DFT results

| Crystal | Symmetry | Case | Theory | Remark | Result | lab value |
|---|---|---|---|---|---|---|
| Ca3SiO | Imma | Na_{Ca} defect (11-fold site), 1-in-18 replacement | r2SCAN | - | substitution energy 1.25 eV | - |
| WMo2AlN4 | P3m1 | neutral N vacancy (next to 1 Mo and 3 W), 32-atom cell, from the pure elements | PET-OMAD-S (machine-learned potential) | - | formation energy 1.41 eV | - |
| ZnN6 | P1 | P substituting for N (site 5 of 8), 1 in 24 | r2SCAN | doubtful: the cell isn't fully relaxed | substitution energy 0.65 eV | - |
| BaSrPbS4 | P21/m | - | GW (G0W0@HSE06) | - | calculated band gap 2.78 eV | - |
| Zn2CuMgSe4(1 0 0) surface | I-42m | 5.6 Å thin film | r2SCAN | - | mean distance to the nearest neighbour 2.387 Å; distance between the film's outermost nuclei 5.551 Å; shortest distance between two atoms 2.324 Å | - |
| Sn3Y5 | I4/mcm | - | PET-MAD-S 1.6 (machine-learned potential) | - | volume 27.9 Å³ per atom | Sn3Y5 (P63/mcm): volume 28.03 Å³/atom (diffraction) |
| BiBa2KO | P4/mmm | neutral V_{Bi} defect, 40-atom supercell, elemental reference states | r2SCAN | - | formation energy 3.83 eV | - |
| Mo3WSe3Te5 | P1 | S_{Te} defect (site 2 of 5), 1-in-10 replacement | r²SCAN+rVV10 | - | calculated widest gap near the Fermi level 0.753 eV; calculated gap between filled and empty levels 0.753 eV | - |
| anticotunnite Li2O | - | Ni_{Li} defect (3-fold site), 1-in-32 replacement | r2SCAN | - | net spin moment of the cell 1 μB; largest spin moment on one atom 0.930 μB | - |
| Cs2TeCl4I2 | I4/m | neutral Te-on-I antisite, 36-atom cell, from the pure elements | LDA | doubtful: it includes the strain energy of another functional's geometry | formation energy 2.35 eV | - |
| Sn4CuPd2(0001) surface | R-3m | 9.0 Å thin film | HSEsol | doubtful: it includes the strain energy of another functional's geometry | surface energy 0.95 J/m² | - |
| CaP2O4H4 | C2/c | - | r²SCAN+D3(BJ) | - | lattice constant a 14.87 Å; lattice constant b 5.667 Å; lattice constant c 6.513 Å | - |
| FeMnSi(10-10) surface | P-62m | 21.8 Å thin film | r2SCAN | - | density of states within about 0.2 eV of the Fermi level 0.561 states/eV per atom; spin polarisation near the Fermi level -45.63 %; largest spin moment on one atom 3.689 μB | - |
| ZnHgMg2Se4(1 0 0) surface | I-42m | 14.8 Å thin film | r2SCAN | doubtful: it includes the strain energy of another functional's geometry | surface energy 0.83 J/m² | - |
| ScHI2 | R3m | - | rVV10 | - | shear modulus (Hill average) 15.98 GPa; Young's modulus (Hill average) 41.01 GPa; elastic constant C11 85.33 GPa; elastic constant C12 31.58 GPa; elastic constant C13 9.08 GPa; elastic constant C33 40.76 GPa | - |
| CaRh2Al2 | P4/nmm | - | r2SCAN | - | lattice constant a 4.280 Å; lattice constant c 9.828 Å; density 5.532 g/cm³; mean distance to the nearest neighbour 2.601 Å; shortest distance between two atoms 2.440 Å | - |